Computed values

SrAlNbO5 [C2/c] by HSE06 => computed largest Eg near the Fermi energy 4.732 eV, computed energy gap between occupied and unoccupied states 4.732 eV
La2MoO6 [P2_1/c], neutral La-site vacancy, 36-atom host supercell by r2SCAN0 => computed largest Eg near the Fermi energy 3.989 eV, computed energy gap between occupied and unoccupied states 3.989 eV, total magnetization of the cell 3 μB, max. atomic spin moment ms 0.920 μB; vs measured: undoped La2MoO6 (I-42m): band gap 3.65 eV (powder, absorption edge from reflection spectrum)